Benchmark for C5H10ClN3 (P212121)

Volume: calculated: r²SCAN+rVV10 9.06 Å³/atom | experiment: 9.40 Å³/atom (100 K, diffraction)